First-principles data

Ca4HgO5 in #87 / DFT-PBEsol (remark: without LO-TO splitting) / highest phonon wavenumber at q = 0 (without LO–TO splitting) 392 1/cm
3C-SiC / PET-OMAD-S (machine-learned potential) (remark: without LO-TO splitting) / highest phonon wavenumber at q = 0 (without LO–TO splitting) 781 1/cm [experiment: highest zone-centre phonon 797.5 cm⁻¹ (3C (zinc blende), 292 K, FTIR reflectance)]
BaSbO3 in #148, -1.5% biaxial strain in the (11-20) plane / DFT-HSE06 (remark: without LO-TO splitting) / highest phonon wavenumber at q = 0 (without LO–TO splitting) 659 1/cm [experiment: unstrained BaSbO3 (breathing-distorted cubic perovskite, Fm-3m): highest zone-centre phonon 672 cm⁻¹ (powder, Raman scattering)]
ZnAg2TiS4 in I-4 / DFT-r2SCAN (remark: without LO-TO splitting) / highest phonon wavenumber at q = 0 (without LO–TO splitting) 403 1/cm